orthorhombic PdS2 (Pbca), -0.5% biaxial strain in the (001) plane | rev-vdW-DF2 | average volume per atom 19.0 Å3/atom [experimental value: unstrained PdS2 (Pbca): volume 18.99 Å³/atom (diffraction)]
Sn5SbAs6 (Cm) | PBE | average volume per atom 26.2 Å3/atom
Co₈WTa₂Ti (P3m1) | PBEsol | average volume per atom 11.9 Å3/atom
WSnO₅ (Pm) | PBEsol | average volume per atom 13.6 Å3/atom